DFT results

compound	symmetry	case	method	average volume per atom [A^3/atom]	measured
ordered Zr0.5Ti0.5Si	Pmn21	+1% biaxial strain in the (001) plane	MACE-MPA-0 (machine-learned potential)	16.4	-
LaRbAsCl	R3m	-0.5% biaxial strain in the (0001) plane	SevenNet-0 (machine-learned potential)	34.1	-
PtS	P42/m	-	PET-OMAD-S (machine-learned potential)	16.8	PtS (P42/mmc): volume 18.36 Å³/atom (diffraction)
Al2Ru	I4/mmm	-	GGA-PBE	14.1	-
Li2Si2O5	Ccc2	-	SevenNet-0+D3(BJ) (machine-learned potential)	11.3	volume 11.23 Å³/atom (293 K, diffraction)
HfPbO2S	P4/mmm	at 6 GPa	GGA-PBE	16.8	-
TlCsF3	Pm-3m	-	SevenNet-0 (machine-learned potential)	22.1	-
Al4PAsSb2	Cm	-	MACE-MPA-0+D3(BJ) (machine-learned potential)	24.7	-
Gd2Ir12Sb7	P-6	-	PBE+U	19.0	-
GaIn2P2As	Imm2	-	GGA-PBE	25.7	-
Mo2TiSi2C5	R3m	+4.5% uniaxial strain along [1-100]	GGA-PBE	12.2	-
SiC	Pmma	at 4 GPa	r²SCAN	10.4	SiC (24-layer polytype, R3m) at ambient pressure: volume 10.37 Å³/atom (diffraction)
ZnO	P42/mnm	-	GGA-PBE	13.1	ZnO (P63mc): volume 11.90 Å³/atom (293 K, diffraction)
SnHfO4	Cmmm	-2.25% biaxial strain in the (001) plane	PET-OMat-S (machine-learned potential)	12.3	-
ordered Si1.5Ge1.5N4	C2	-	PET-MAD-S 1.6 (machine-learned potential)	10.3	-
Nb2TaP3	P-3m1	-	MACE-MPA-0 (machine-learned potential)	15.1	-